Task: estimate the optB86b-vdW result for VIrGe (#111) (on the lattice of TaIrGe).
Answer: density of states within about 0.4 eV of the Fermi level 0.534 states/eV per atom

Task: estimate the HSE result for Mg6SnO8 (Fm-3m) (+1.5% biaxial strain in the (001) plane, other dimensions held).
Answer: calculated band gap 5.36 eV

Q: What does B3LYP give for BiTlSeTe (#187)?
A: The volume is 35.3 Å³ per atom.

Q: What does GGA-PBEsol give for RbPbCl3 (R-3c)?
A: The hole mass (harmonic mean over directions) is 0.293 m_e.

Task: estimate the HSE result for Y3GaO6 (Cmc21) (at 10 GPa).
Answer: calculated band gap 5.62 eV
Measurements on Y3GaO6 (Cmc21) at ambient pressure find a band gap of 5.49 eV (powder, UV-visible absorption).

Q: What does MACE-MPA-0 (machine-learned potential) give for Hf2Ni3Cu3 (#155) (remark: without LO-TO splitting)?
A: The top optical phonon is 266 cm⁻¹.

Task: estimate the rev-vdW-DF2 result for BiS2 (#12) (remark: doubtful).
Answer: hole mass (harmonic mean over directions) 0.368 m_e

Q: What does optB88-vdW give for PoSe2 (C2/m)?
A: The energy of formation is -0.06 eV per atom.

Task: estimate the vdW-DF-cx result for FeZnPb2O6 (#146) (-1.5% uniaxial strain along [0001]).
Answer: calculated band gap 0.00 eV

Q: What does r²SCAN give for Si7GeSn6 (#44) (at 4 GPa)?
A: The volume is 24.8 Å³ per atom.

Q: What does GGA-PBEsol give for CaBi2ZrO6 (#187)?
A: The energy of formation is -2.10 eV per atom.

Task: estimate the GGA-PBEsol result for FeIr3 (I4/mmm).
Answer: elastic constant C12 214.7 GPa, elastic constant C13 200.9 GPa, elastic constant C33 515.7 GPa, elastic constant C44 240.4 GPa, largest spin moment on one atom 2.414 μB and Poisson's ratio (Hill average) 0.238

Task: estimate the r2SCANh result for scheelite ZrGeO4 (+4.5% shear strain between [100] and [001]).
Answer: calculated smallest direct gap 5.643 eV

Task: estimate the LDA result for Rh7Si (Fm-3m).
Answer: density of states within about 0.2 eV of the Fermi level 0.940 states/eV per atom

Task: estimate the MS1 result for FeTe3 (#11) (remark: doubtful: it includes the strain energy of another functional's geometry).
Answer: energy of formation 0.03 eV per atom

Q: What does MACE-MPA-0 (machine-learned potential) give for HfMo2CrN4 (#156)?
A: The energy of formation is -0.59 eV per atom.

Q: What does r²SCAN give for Ga4Al2P3As3 (#6) (+3.6% uniaxial strain along [100])?
A: The hole mass (harmonic mean over directions) is 0.200 m_e, the energy relative to the unstrained cell is 11.22 meV/atom and the uniaxial stress, positive in tension is 4.659 GPa.

Task: estimate the HSE result for Ta2V3W (#166).
Answer: elastic constant C33 383.0 GPa, elastic constant C44 103.3 GPa, Poisson's ratio (Hill average) 0.319, longitudinal speed of sound in a polycrystal 5.463 km/s, transverse speed of sound in a polycrystal 2.814 km/s and elastic Debye temperature 377.4 K

Task: estimate the r²SCAN result for Zr3GeP (#63).
Answer: density of states within about 0.4 eV of the Fermi level 0.568 states/eV per atom

Q: What does r²SCAN give for Ti3Ni (#223)?
A: The density of states within about 0.2 eV of the Fermi level is 1.276 states/eV per atom.

Task: estimate the GGA-PBEsol result for BaEuCu2Se2F2 (#99).
Answer: lattice constant a 4.064 Å, lattice constant c 8.837 Å, density 6.967 g/cm³, mean distance to the nearest neighbour 2.495 Å, shortest distance from F to its first shell of neighbours 2.468 Å and longest distance from F to its first shell of neighbours 2.874 Å

Q: What does HSE12 give for Co2Ir2CuRu2 (#6) (on the lattice of Co2Ni2CuRu2)?
A: The calculated band gap is 0.00 eV.

Task: estimate the TASK result for LiICl2 (#194) (at 0.5 GPa).
Answer: median energy of the optical transitions 8.723 eV

Q: What does SevenNet-l3i5 (machine-learned potential) give for Ag2TeBr6 (#148) (R3 order with 33% unlike pairs) (remark: doubtful: it includes the strain energy of another functional's geometry)?
A: The energy of formation is -0.29 eV per atom.

Q: What does GGA-PBEsol give for InAl2NAs2 (P3m1)?
A: The density of states within about 0.4 eV of the Fermi level is 0.163 states/eV per atom.

Task: estimate the WC result for wurtzite InAs (#186) (remark: without LO-TO splitting).
Answer: top optical phonon 211 cm⁻¹
Measurements on InAs (P63mc) find a highest zone-centre phonon of 217.2 cm⁻¹ (nanostructure, 78 K, Raman scattering).

Task: estimate the r²SCAN result for NiAgCu6 (#10) (at 2.5 GPa).
Answer: volume 11.9 Å³ per atom

Q: What does PET-OMAD-S (machine-learned potential) give for MgLi2SnS4 (P-42m)?
A: The bulk modulus is 40 GPa.

Task: estimate the GGA-PBEsol result for Hg2Mg3Se4Te (#44).
Answer: mean electron mass 0.08 electron masses

Q: What does rev-vdW-DF2 give for AsS2 (#194)?
A: The density is 4.006 g/cm³, the mean distance to the nearest neighbour is 2.577 Å, the lattice constant a is 3.499 Å, the lattice constant c is 10.87 Å and the shortest distance from As to another atom is 2.577 Å.

Q: What does r²SCAN give for HfNb2P (#63) (+1.5% biaxial strain in the (001) plane)?
A: The longest distance from Nb to its first shell of neighbours is 3.185 Å and the strain normal to the (001) plane is -1.092 %.

Q: What does HSE give for Ac2HfN2S2 (I4/mmm)?
A: The calculated smallest direct gap is 2.047 eV and the median energy of the optical transitions is 7.136 eV.